Calculated properties

Q: What does SCAN0 give for CsRbHOF (Cm)?
A: The theoretical min. direct gap is 6.091 eV.

Experimentally, In3GaAs4 (alloy, F-43m) has a band gap of 0.57 eV (13 K, photoluminescence).
Task: estimate the HSE06 result for In3GaAs4 (Amm2).
Answer: theoretical min. direct gap 0.437 eV

Task: estimate the PBEsol result for ScRhIr2 (P4/mmm).
Answer: θ_D from elastic constants 386.5 K

Task: estimate the HSE06 result for ordered PbSe₀.₂₅Te₀.₇₅ (Cmmm).
Answer: lowest zone-center optical phonon frequency (negative if imaginary) -28.56 cm⁻¹

Task: estimate the DD-r²SCANH+SOC result for monocalcium aluminate (Fd-3m).
Answer: theoretical band gap 7.73 eV

Task: estimate the rVV10 result for CoPb₂I₆ (C2/m).
Answer: magnetic moment 0.33 Bohr magnetons per atom

Q: What does PBEsol give for Mo₂PdIr₅ (Amm2)?
A: The mean density of states in a window of roughly ±0.4 eV centred on E_F is 0.735 states/eV per atom, the Voigt–Reuss–Hill shear modulus is 172.7 GPa, the Young's modulus E in the Hill approximation is 444.6 GPa, the ω_max(Γ) of the simulation cell is 227.9 cm⁻¹, the ΔE_mix vs. P63/mmc MoIr₃ and P63/mmc MoPd₃ is 41.50 meV per atom and the Poisson's ratio ν_H in the Hill approximation is 0.288.

Task: estimate the LDA result for Ba₂SrPbSe₄ (P2/m) (+2.25% biaxial strain in the (001) plane, other dimensions held).
Answer: E_strain 10.34 meV per atom and direction-averaged in-plane stress σ_ip (positive for tension) 2.230 GPa

Q: What does rVV10 give for SiSTe (R-3m) (-0.75% biaxial strain in the (0001) plane) (remark: without LO-TO splitting)?
A: The highest-frequency Γ mode without LO–TO splitting is 403 cm⁻¹.

Task: estimate the PBEsol result for Hf2N2Se (P-3m1).
Answer: V/N 14.7 Å³/atom

Task: estimate the HSE06 result for HfTiZnIn (P4mm) (-1.2% biaxial strain in the (001) plane).
Answer: mean density of states in a window of roughly ±0.2 eV centred on E_F 0.825 states/eV per atom, mean Fermi speed 3.129 10⁵ m/s, E_strain 1.823 meV per atom and direction-averaged in-plane stress σ_ip (positive for tension) -0.793 GPa

Q: What does r2SCAN give for ordered CuHgInTe₀.₅S₂.₅ (P1)?
A: The heat of formation is -0.46 eV atom⁻¹.

Q: What does r²SCAN+rVV10 give for YFe₂P₂ (I4/mmm)?
A: The V/N is 13.6 Å³/atom.

Task: estimate the rMS-RPBEl result for ordered TiSe₁.₅Te₀.₅ (P-6m2) (remark: doubtful: it includes the strain energy of another functional's geometry).
Answer: heat of formation -0.86 eV atom⁻¹

Q: What does PET-OMat-S (machine-learned potential) give for In₃BPSb₃ (R3m)?
A: The compression modulus is 48 GPa.

Task: estimate the vdW-DF3-opt2 result for Cd3Hg2Se5 (R3m) (+1% biaxial strain in the (10-10) plane).
Answer: V/N 29.6 Å³/atom

Task: estimate the r²SCAN+rVV10 result for Al2GeS (I-42d).
Answer: heat of formation -0.53 eV atom⁻¹

Q: What does PBEsol give for IrPtNi₂Ge₂ (P4mm)?
A: The intrinsic resistivity at 300 K is 36.1 μΩ cm.

Q: What does PET-MAD-S 1.6 (machine-learned potential) give for CaMgZn₂Al (I-4m2) (remark: without LO-TO splitting)?
A: The highest-frequency Γ mode without LO–TO splitting is 279 cm⁻¹.

Q: What does PET-MAD-S 1.6 (machine-learned potential) give for SnSi₅ (P3m1)?
A: The heat of formation is 0.11 eV atom⁻¹.

Task: estimate the PBEsol result for Sc₃Zn₂Ga (P-3m1) (-0.8% biaxial strain in the (0001) plane).
Answer: lowest zone-center optical phonon frequency (negative if imaginary) 100.9 cm⁻¹

Q: What does vdW-DF-cx give for Au2Ga2SeTe3 (C2)?
A: The V/N is 29.4 Å³/atom.

Q: What does PET-OMat-S+D3(BJ) (machine-learned potential) give for selenium (C2/m) (at 3 GPa)?
A: The lowest zone-center optical phonon frequency (negative if imaginary) is 27.39 cm⁻¹.

Q: What does HSE06 give for LaRuNAs (P4/nmm)?
A: The mean density of states in a window of roughly ±0.2 eV centred on E_F is 0.230 states/eV per atom, the Voigt–Reuss–Hill shear modulus is 85.66 GPa, the Young's modulus E in the Hill approximation is 218.5 GPa, the elastic stiffness constant C11 is 252.2 GPa, the elastic stiffness constant C12 is 97.68 GPa and the elastic stiffness constant C13 is 109.4 GPa.